Calculated properties

the (010) Zn₃MgO₄ surface in Amm2 (3.9 Å slab) was studied in AM05, where its calculated bandgap equals 0.00 eV. Experiment gives Mg0.25Zn0.75O (alloy, wurtzite, P63mc) a band gap of 3.8 eV (film, 300 K, optical absorption). Within DFT-PBEsol, the (110) B1 scandium nitride surface (7.9 Å slab) is found to have a near-Fermi-level density of states (DOS, window half-width ≈ 0.2 eV) of 0.127 states/eV per atom. the (11-20) ZnCdTe₂ surface in P3m1 (4.5 Å slab) was studied in PET-OMat-S+D3(BJ) (machine-learned potential), where its γ_surf equals 0.32 J/m2. Within PET-OMAD-S+D3(BJ) (machine-learned potential), Mo₂S₃Se in C2/m is found to have an atomic volume of 16.9 Å3/atom. A neutral Sn vacancy (V(Sn)) (next to 4 Si) in Sn₂GeSi₅ in Amm2 (relative to the pure elements, supercell of 32 atoms) was studied in rSCAN (remark: doubtful: it includes the strain energy of another functional's geometry), where its defect formation enthalpy ΔH_f equals 2.70 eV. the (11-20) MoWN surface in R3m (7.2 Å slab) was studied in DFT (r2SCAN) (remark: doubtful: it includes the strain energy of another functional's geometry), where its γ_surf equals 3.10 J/m2. Nb₃Ta₃C₅N in Pm was studied in DFT-PBE, where its ΔE_f equals -0.34 eV per atom. Within PBE0@PBE, ferroelectric orthorhombic zirconia is found to have a calculated bandgap of 6.65 eV. Experiment gives ZrO2 (P21/c) a band gap of 5.5 eV.